{"formula": "Lu-Ag compound LuAg2", "sg": "No. 191", "xc": "PBEsol", "electronic DOS in a window of about ±0.2 eV centered on the Fermi energy [states/eV per atom]": 0.646, "⟨v_F⟩ [10⁵ m/s]": 5.667, "arithmetic mean of the Voigt and Reuss shear moduli [GPa]": 25.28, "Hill Young's modulus E_H [GPa]": 68.95, "elastic stiffness coefficient c11 [GPa]": 151.6, "elastic stiffness coefficient c12 [GPa]": 109.7}
{"formula": "Li-Cu compound Li7Cu", "sg": "No. 65", "case": "+4.5% shear, axes [010] and [100]", "xc": "OFR2", "electronic DOS in a window of about ±0.2 eV centered on the Fermi energy [states/eV per atom]": 0.378}
{"formula": "Ni-Co-Pd compound Ni2Co3Pd2", "sg": "No. 12", "xc": "r2SCAN", "electronic DOS in a window of about ±0.2 eV centered on the Fermi energy [states/eV per atom]": 0.801, "spin polarization around the Fermi energy [%]": -69.98, "maximum site-projected spin moment [Bohr magnetons]": 2.036}
{"formula": "Al-Mo compound AlMo5", "sg": "No. 65", "xc": "HSE06", "electronic DOS in a window of about ±0.2 eV centered on the Fermi energy [states/eV per atom]": 0.656}
{"formula": "SrMg2Pd", "sg": "Cmcm", "xc": "HSE06", "electronic DOS in a window of about ±0.2 eV centered on the Fermi energy [states/eV per atom]": 0.484}
{"formula": "Nb2Se", "sg": "P4/nmm", "case": "-1% biaxial strain in the (001) plane", "xc": "rVV10", "electronic DOS in a window of about ±0.2 eV centered on the Fermi energy [states/eV per atom]": 0.742, "strain energy per atom [meV atom⁻¹]": 3.931, "average in-plane normal stress (+ tensile, − compressive) [GPa]": -2.993}
{"formula": "Sr-Co-Al compound Sr2CoAl", "sg": "No. 160", "case": "in the Sr2PdAl lattice", "xc": "PBEsol", "electronic DOS in a window of about ±0.2 eV centered on the Fermi energy [states/eV per atom]": 0.951, "⟨v_F⟩ [10⁵ m/s]": 3.049, "arithmetic mean of the Voigt and Reuss shear moduli [GPa]": 7.43, "Hill Young's modulus E_H [GPa]": 19.26, "elastic stiffness coefficient c11 [GPa]": 38.09, "elastic stiffness coefficient c12 [GPa]": 20.62}
{"formula": "Ir-Al compound Ir7Al3", "sg": "No. 12", "xc": "r2SCAN", "electronic DOS in a window of about ±0.2 eV centered on the Fermi energy [states/eV per atom]": 0.478}
{"formula": "B19 TiAu", "sg": "Pmma", "case": "+0.75% uniaxial strain along [010]", "xc": "LDA (VWN)", "electronic DOS in a window of about ±0.2 eV centered on the Fermi energy [states/eV per atom]": 1.210, "⟨v_F⟩ [10⁵ m/s]": 2.554, "spin polarization around the Fermi energy [%]": 3.81, "maximum site-projected spin moment [Bohr magnetons]": 0.391, "measured": "unstrained TiAu (orthorhombic Pmma): ordered moment 0.15 μB (for Ti, neutron diffraction)"}
{"formula": "Pd-Au-Ga compound PdAuGa2", "sg": "No. 123", "xc": "LDA", "electronic DOS in a window of about ±0.2 eV centered on the Fermi energy [states/eV per atom]": 0.282}
{"formula": "silver aluminum sulfide (AgAl2S4)", "sg": "No. 111", "case": "+1% equibiaxial strain in (001)", "xc": "HSE06", "electronic DOS in a window of about ±0.2 eV centered on the Fermi energy [states/eV per atom]": 0.513, "strain energy per atom [meV atom⁻¹]": 1.322, "average in-plane normal stress (+ tensile, − compressive) [GPa]": 0.829}
{"formula": "TiZrTaSe6", "sg": "P3m1", "xc": "BEEF-vdW", "electronic DOS in a window of about ±0.2 eV centered on the Fermi energy [states/eV per atom]": 0.410}
{"formula": "CeAu2Ga2", "sg": "I4/mmm", "xc": "PBEsol+SOC", "electronic DOS in a window of about ±0.2 eV centered on the Fermi energy [states/eV per atom]": 1.762, "maximum site-projected spin moment [Bohr magnetons]": 0.648, "largest magnitude of the atomic orbital moment μ_L [Bohr magnetons]": 0.729}
{"formula": "3C-barium ruthenate", "xc": "PBEsol+SOC", "electronic DOS in a window of about ±0.2 eV centered on the Fermi energy [states/eV per atom]": 0.612, "maximum site-projected spin moment [Bohr magnetons]": 1.050, "largest magnitude of the atomic orbital moment μ_L [Bohr magnetons]": 0.009}
{"formula": "neptunium diantimonide", "sg": "No. 129", "xc": "PBEsol", "remark": "not the ground state", "electronic DOS in a window of about ±0.2 eV centered on the Fermi energy [states/eV per atom]": 2.739, "spin polarization around the Fermi energy [%]": 79.75, "maximum site-projected spin moment [Bohr magnetons]": 3.257, "measured": "NpSb2 (LaSb2 type, Cmce): ordered moment 1.9 μB (for Np)"}
{"formula": "Mo5Cr", "sg": "C2/m", "case": "+1% uniaxial strain along [010]", "xc": "SCAN", "electronic DOS in a window of about ±0.2 eV centered on the Fermi energy [states/eV per atom]": 0.569}
{"formula": "SnTiS2Se2", "sg": "No. 2", "case": "in the SnSiS2Se2 lattice", "xc": "rev-vdW-DF2", "electronic DOS in a window of about ±0.2 eV centered on the Fermi energy [states/eV per atom]": 0.329}
{"formula": "Cu2GeO3", "sg": "Imm2", "xc": "SOGGA", "electronic DOS in a window of about ±0.2 eV centered on the Fermi energy [states/eV per atom]": 0.145}
{"formula": "Ba3BiO", "sg": "Pm-3m", "case": "-1% biaxial strain in the (111) plane", "xc": "MN12-SX", "electronic DOS in a window of about ±0.2 eV centered on the Fermi energy [states/eV per atom]": 0.518}
{"formula": "MnAu2Ag6", "sg": "P-1", "case": "+1% uniaxial strain along [100]", "xc": "WC", "electronic DOS in a window of about ±0.2 eV centered on the Fermi energy [states/eV per atom]": 0.348, "spin polarization around the Fermi energy [%]": -19.93, "maximum site-projected spin moment [Bohr magnetons]": 4.029}
{"formula": "Y-Hf compound Y4Hf3", "sg": "No. 139", "xc": "optB88-vdW", "electronic DOS in a window of about ±0.2 eV centered on the Fermi energy [states/eV per atom]": 1.553}
{"formula": "titanium nickel antimonide (TiNi2Sb)", "sg": "No. 225", "xc": "r2SCAN", "electronic DOS in a window of about ±0.2 eV centered on the Fermi energy [states/eV per atom]": 0.451, "⟨v_F⟩ [10⁵ m/s]": 4.571}
{"formula": "nickel palladium carbide (NiPd5C2)", "sg": "No. 5", "xc": "HSE06", "electronic DOS in a window of about ±0.2 eV centered on the Fermi energy [states/eV per atom]": 0.288}
{"formula": "TaNb2As3", "sg": "Immm", "case": "at 3 GPa", "xc": "PBEsol", "electronic DOS in a window of about ±0.2 eV centered on the Fermi energy [states/eV per atom]": 0.754}
{"formula": "cobalt silicide (Co3Si)", "sg": "No. 63", "xc": "PBEsol", "electronic DOS in a window of about ±0.2 eV centered on the Fermi energy [states/eV per atom]": 0.580, "spin polarization around the Fermi energy [%]": -24.10, "maximum site-projected spin moment [Bohr magnetons]": 1.656, "relative total energy (P63/mmc phase taken as zero) [meV atom⁻¹]": -66.00}
{"formula": "Ca2LaPt2PdGa3", "sg": "No. 38", "case": "external pressure of 3 GPa", "xc": "r2SCAN+SOC", "electronic DOS in a window of about ±0.2 eV centered on the Fermi energy [states/eV per atom]": 0.555}
{"formula": "Mn2Fe3Al4", "sg": "P-3m1", "case": "at 8 GPa", "xc": "PBEsol+SOC", "electronic DOS in a window of about ±0.2 eV centered on the Fermi energy [states/eV per atom]": 0.845, "maximum site-projected spin moment [Bohr magnetons]": 1.577, "largest magnitude of the atomic orbital moment μ_L [Bohr magnetons]": 0.040}
{"formula": "Zr2BN", "sg": "No. 63", "xc": "r2SCAN", "electronic DOS in a window of about ±0.2 eV centered on the Fermi energy [states/eV per atom]": 0.279, "arithmetic mean of the Voigt and Reuss shear moduli [GPa]": 128.7, "Hill Young's modulus E_H [GPa]": 320.6, "Poisson's ratio ν_H in the Hill approximation": 0.246, "longitudinal wave velocity of the polycrystalline aggregate [km/s]": 7.560, "S-wave velocity of the polycrystalline material [km/s]": 4.389}
{"formula": "Nb-Ag compound Nb5Ag", "sg": "No. 65", "case": "[001] axis strained uniaxially by -0.8%", "xc": "r2SCAN", "electronic DOS in a window of about ±0.2 eV centered on the Fermi energy [states/eV per atom]": 0.915, "strain energy per atom [meV atom⁻¹]": 0.618, "uniaxial normal stress (compression negative) [GPa]": -1.374}
{"formula": "MnFeCo2Ni", "sg": "Fmm2", "case": "+2.4% biaxial strain in the (001) plane, other dimensions held", "xc": "r2SCAN", "electronic DOS in a window of about ±0.2 eV centered on the Fermi energy [states/eV per atom]": 0.764, "spin polarization around the Fermi energy [%]": -54.42, "maximum site-projected spin moment [Bohr magnetons]": 3.096}
{"formula": "NbCr3Al2C2", "sg": "P3m1", "case": "-2% biaxial strain in the (0001) plane", "xc": "rMS-RPBEl", "remark": "doubtful: the average over energy may be far from the value at the Fermi level itself, and can even change the other way", "electronic DOS in a window of about ±0.2 eV centered on the Fermi energy [states/eV per atom]": 0.613}
{"formula": "Ta2Co", "sg": "I4/mcm", "case": "-0.8% uniaxial strain along [001]", "xc": "r2SCAN", "remark": "doubtful: the average over energy may be far from the value at the Fermi level itself, and can even change the other way", "electronic DOS in a window of about ±0.2 eV centered on the Fermi energy [states/eV per atom]": 0.816}